Within DFT (PBEsol), a neutral missing Sc atom (v_Sc) in GaO₃Sc (R32) (40-site supercell, all Δμ = 0 relative to the elemental phases) is found to have a ΔE_f of 12.9 eV.
ZB InP was studied in DFT-LDA, where its polycrystalline shear modulus in the Voigt-Reuss-Hill approximation equals 33.72 GPa, its Hill Young's modulus E_H equals 87.36 GPa, its c11 equals 99.97 GPa, its c12 equals 56.61 GPa, its c44 equals 45.35 GPa and its ν_VRH equals 0.295. Experimentally, InP (F-43m) has a shear modulus of 34 GPa, a Young's modulus of 86 GPa, a C11 of 101.1 GPa, a C12 of 57.6 GPa (single crystal, 298 K), a C44 of 46 GPa (single crystal, 298 K) and a Poisson's ratio of 0.292 (isotropic average of measured elastic constants).
Mg2SeS (P4/mmm) was studied in HSE06 hybrid DFT, where its calculated VBM–CBM gap equals 3.0 eV.
Within rev-vdW-DF2, a two-dimensional structure of GeSe₂Sn (P2₁/m) (layer number N = 1) is found to have a cleavage energy E_cl of 0.5 J m-2.
A neutral Al-on-In antisite in InGa2AlO6 (R3) (40-atom cell) was studied in HSE06@PBE, where its calculated widest band gap in the vicinity of the Fermi level equals 4.336 eV and its calculated energy of the lowest unoccupied state relative to the highest occupied state equals 4.336 eV.
ThHfPd6 (P63/mmc) was studied in MACE-MPA-0 (machine-learned potential), where its elastic-constant Debye temperature T_D equals 287.0 K.
Within r2SCAN meta-GGA, AlInN₂ (R3m) is found to have a calculated direct band gap of 1.247 eV. As measured, Al0.5In0.5N (alloy, wurtzite, P63mc) has an optical gap of 2.56 eV (film, sputtered on sapphire, degenerate n-type 10^20-10^21 cm-3, Burstein-Moss shifted).
Ge₂NiPd (Pmc2₁) was studied in MACE-MPA-0 (machine-learned potential), where its cell volume per atom equals 15 Å3/atom.
The (001) surface of C54 TiSi2 (Fddd) (10.6 Å film) was studied in r2SCAN meta-GGA, where its work function φ equals 3.7 eV. Measurements on TiSi2 (Fddd) find a work function of 3.95 eV.
Hg2MnReO6 (Fm-3m) was studied in HSE06 hybrid DFT (remark: not the ground state), where its largest local magnetic moment (spin contribution) equals 3.913 μB.
A (110) slab of N₂ScY (P4/mmm) (9.4 Å thick) was studied in DFT (PBEsol), where its specific surface energy equals 1.0 J m-2.
1T-PtSe₂ was studied in DFT (PBEsol), where its density of states N(E) averaged over approximately E_F ± 0.2 eV equals 0.249 states/eV per atom and its average band velocity magnitude at E_F equals 4.821 10⁵ m/s.
Within DFT (PBE), Fe at the Ni position (Fe_Ni) in perovskite F₃KNi (site fraction 1/6) is found to have a cell parameter a of 4.076 Å, an average nearest-neighbor distance at the 6-coordinate dopant site of 2.038 Å and a volume change per atom of 1.429 %.
Within DFT (PBE), a (001) slab of cubic S₂Ti (4.8 Å thick) is found to have a nearest-neighbor distance averaged over all atoms of 2.301 Å, a film thickness t from the outermost nuclear positions of 2.725 Å and a closest atom–atom distance of 2.301 Å.
Within WC, a (111) slab of AuCu3-type In₃Y (10.5 Å thick) (remark: doubtful) is found to have a density of states N(E) averaged over approximately E_F ± 0.2 eV of 0.484 states/eV per atom.
The (010) surface of W2GeSi3 (Amm2) (6.9 Å film) was studied in DFT (PBEsol) (remark: doubtful), where its density of states N(E) averaged over approximately E_F ± 0.2 eV equals 0.645 states/eV per atom.